First-principles data

| crystal | symmetry | system | measured | functional | remark | result |
|---|---|---|---|---|---|---|
| Na2ZnSiS4 | I-4, no. 82 | - | - | r2SCAN meta-GGA | - | net magnetic moment μ 0.00 μB/atom |
| Ba3P2O6 | R-3m, no. 166 | non-spin-polarized | - | r2SCAN meta-GGA | - | cell volume per atom 17.2 Å³/atom |
| L12 PaIr3 | - | - | - | r2SCAN+rVV10 | - | ρ_calc 20.19 g/cm^3; signed distance to the hull of all other phases (positive above) -234 meV atom⁻¹; atomisation energy per atom 8.30 eV/atom; DOS at the Fermi level 0.42 per eV per atom |
| Pr2BeSb4 | P-4m2 | - | - | r2SCAN+rVV10 | - | B0 68 GPa |
| Ca5ZnO6 | C2/m | (131) surface | - | r2SCAN meta-GGA | with the H2O split | Ead of H2O on a metal(loid) cation -1.36 eV; cation-site adsorption energy of H2O relative to that of NH3 -0.79 eV |
| Cu2GaBSe4 | I-4 | - | - | HSE06 hybrid DFT | - | calculated Eg^dir 2.11 eV |
| Tb3Cu2Ge4 | C2/m, no. 12 | - | - | RPBE | - | RPBE adsorption energy difference ΔE_H − ΔE_OH 0.82 eV |
| La2Cu5Ga3(211) | Ibam, no. 72 | - | - | r2SCAN meta-GGA | - | surface energy per unit area 1.18 J/m² |
| HfMn6Sn6 | P6/mmm, no. 191 | - | - | r2SCAN meta-GGA | - | B0 66 GPa |
| Ba5Co5O14 | P-3m1, no. 164 | - | - | r2SCAN meta-GGA | - | crystal elongation from the Wulff construction 1.01; flatness of the Wulff construction 1; weighted surface energy of the Wulff shape 0.86 J/m²; E_f of a 5 nm nanoparticle -1.972 eV/atom; sphericity Ψ of the equilibrium particle shape 0.92 |
| Ca3Ta2O8(101) | I4_1/a, no. 88 | - | - | r2SCAN meta-GGA | - | surface energy per unit area 0.96 J/m² |
| LiMg6ScO8(201) | P4/mmm, no. 123 | - | - | r2SCAN meta-GGA | - | surface energy per unit area 1.45 J/m² |
| Li2SnN2(110) | I-42d, no. 122 | - | - | r2SCAN meta-GGA | - | surface energy per unit area 1.45 J/m² |
| Ti3SnO8 | Cmmm | - | - | HSE06 hybrid DFT | - | calculated Eg^dir 3.38 eV |
| Ca2Au4Zn3 | Cmce, no. 64 | - | - | r2SCAN meta-GGA | - | net magnetic moment μ 0.00 μB/atom |
| Zr2Cd3 | I4/mmm, no. 139 | - | - | r2SCAN meta-GGA | the magnetic order is undecided | highest magnetic moment on any atom 0.51 μB; μ_0M_s 0.16 T; magnitude of the spin polarization at the Fermi level 20 %; E(lowest non-FM order) − E(FM) 1 meV per magnetic atom |
| SrPt3Cu2 | P6/mmm, no. 191 | - | - | r2SCAN meta-GGA | - | formation enthalpy -0.59 eV/atom |
| aluminium chloride(001) | C2/m, no. 12 | - | - | r2SCAN meta-GGA | - | surface energy per unit area 0.02 J/m² |
| Sn7WO16 | R-3, no. 148 | - | - | r2SCAN meta-GGA | the magnetic order is undecided | highest magnetic moment on any atom 0.75 μB; μ_0M_s 0.08 T; magnitude of the spin polarization at the Fermi level 81 %; E(lowest non-FM order) − E(FM) 2 meV per magnetic atom |
| Li6Er(BO3)3 | P2_1/c, no. 14 | - | - | r2SCAN meta-GGA | - | cell volume per atom 9.7 Å³/atom |
| NaInTe2 | Ibam, no. 72 | - | NaInTe2 (I4/mcm): volume = 31.53 Å³/atom (diffraction) | r2SCANh | - | cell volume per atom 32.1 Å³/atom |
| HfZr2C2 | C2/m | - | - | r2SCAN meta-GGA | - | ρ_calc 8.27 g/cm^3; signed distance to the hull of all other phases (positive above) 3 meV atom⁻¹; atomisation energy per atom 7.49 eV/atom; DOS at the Fermi level 0.37 per eV per atom |
| MoBe3Cd4Sn8P16 | I-4, no. 82 | - | - | r2SCAN meta-GGA | - | formation enthalpy -0.15 eV/atom |
| CuIn2AsS2 | I-4m2, no. 119 | P_i | - | r2SCAN, against HSE06's band edges | - | donor level below the CBM 0.55 eV; min(ET − EV, EC − ET) for the deepest defect level 0.09 eV |
| Ba2HfO4 | I4/mmm, no. 139 | - | - | r2SCAN meta-GGA | - | rigidity modulus 62 GPa; modulus of elasticity 159 GPa |
| Ce3PuO8 | Cmmm, no. 65 | - | - | r2SCAN meta-GGA | - | ρ_calc 8.23 g/cm^3; signed distance to the hull of all other phases (positive above) 4 meV atom⁻¹; atomisation energy per atom 6.84 eV/atom |
| Bi5Fe2O12 | C2/m | (001) surface | - | r2SCAN meta-GGA | - | surface energy per unit area 0.36 J/m² |
| hexagonal diamond silicon | - | - | - | r2SCAN+rVV10 | - | net magnetic moment μ 0.00 μB/atom |
| SrTa2Nb2O6 | P4/mmm, no. 123 | - | - | r2SCAN meta-GGA | - | B0 218 GPa |
| SmNi2Sb2 | P4/nmm | (201) surface, no spin | - | r2SCAN meta-GGA | - | surface energy per unit area 0.94 J/m² |
| Y3Pd5 | P-62m, no. 189 | - | - | r2SCAN meta-GGA | - | B0 108 GPa |
| Mg2MnNb2O8 | C2/c, no. 15 | - | - | HSE06 hybrid DFT | - | cell volume per atom 11.4 Å³/atom |